[r2SCAN+SOC] La2MgSr (Pmm2, #25): atomic volume = 37 A^3/atom
[r²SCAN] A-type Y2O3 (P-3m1): atomic volume = 14 A^3/atom [observed: Y2O3 (Ia-3): volume 14.91 Å³/atom (diffraction)]
[PBEsol] frankdicksonite (barium fluoride), started as fluorite: atomic volume = 19 A^3/atom [observed: volume 19.86 Å³/atom (diffraction)]
[PET-OMAD-S (machine-learned potential)] Al2GaNP2 (P3m1, #156), -1% biaxial strain in the (0001) plane: atomic volume = 17 A^3/atom
[r²SCAN] Na3Mg2BiO6 (C2/m): atomic volume = 11 A^3/atom
[r²SCAN] YLa2Mg (P4mm, #99), -0.8% biaxial strain in the (001) plane: atomic volume = 33 A^3/atom
[HISS] LaSH (P-6m2, #187): atomic volume = 18 A^3/atom
[PBEsol] Pt4Ti3 (I4/mmm, #139): atomic volume = 16 A^3/atom
[PBEsol] cesium silver indium chloride double perovskite: atomic volume = 28 A^3/atom [observed: volume 28.68 Å³/atom (213 K, diffraction)]
[WC] SnHgAu2S3Te (Cm, #8): atomic volume = 25 A^3/atom
[PET-OMAD-S (machine-learned potential)] MoTa3 (Fm-3m, #225): atomic volume = 17 A^3/atom
[r2SCAN+D3(BJ)] GaBrI2 (P-1, #2), at 2 GPa: atomic volume = 34 A^3/atom
[LDA] Zn2CdMgSe2S2 (C2, #5), -0.75% biaxial strain in the (001) plane: atomic volume = 23 A^3/atom
[PET-OMAD-S+D3(BJ) (machine-learned potential)] In2Al5Sb4As3 (R3m): atomic volume = 27 A^3/atom
[PBEsol] TiMoZr2Si4 (Pm, #6): atomic volume = 16 A^3/atom
[optB88-vdW] GaRh4Mg2Si (P4/mmm, #123): atomic volume = 14 A^3/atom
[PBEsol] ScGe2NbO6 (Amm2, #38): atomic volume = 13 A^3/atom
[HSE12s] Mn2AlGe (I4mm): atomic volume = 13 A^3/atom
[HISS] NiZrHfS4 (Cm, #8), -1% biaxial strain in the (001) plane: atomic volume = 19 A^3/atom
[LDA] BN (F-43m), +2% uniaxial strain along [001]: atomic volume = 6 A^3/atom [observed: unstrained BN (F-43m): volume 5.91 Å³/atom (diffraction)]
[PBEsol+U] NaPtAgGe2 (I-4m2): atomic volume = 19 A^3/atom
[r2SCAN+rVV10] ordered Cd0.4Zn0.6Se (Imm2, #44): atomic volume = 25 A^3/atom
[B3PW91] CsLiZrF6 (P312): atomic volume = 19 A^3/atom
[SevenNet-l3i5 (machine-learned potential)] LiScSnPbO6 (R3): atomic volume = 12 A^3/atom
[r²SCAN] InMgIBrCl (Pmmm, #47): atomic volume = 31 A^3/atom
[WC] EuGe2-type barium disilicide: atomic volume = 25 A^3/atom [observed: volume 25.20 Å³/atom (diffraction)]
[HSE06] thortveitite-type scandium pyrogermanate, -0.75% biaxial strain in the (100) plane: atomic volume = 12 A^3/atom
[SCAN] Al7AuCa2 (P-4m2, #115): atomic volume = 20 A^3/atom
[MS1] ordered Cd0.5Zn0.5S (P-4m2, #115), +0.8% uniaxial strain along [001]: atomic volume = 23 A^3/atom
[LDA] Al3GaAs2PSb (Pm, #6): atomic volume = 23 A^3/atom
[PBEsol] AuBC4N4 (P-43m, #215): atomic volume = 18 A^3/atom
[HSE06] MoNi5 (P-1): atomic volume = 11 A^3/atom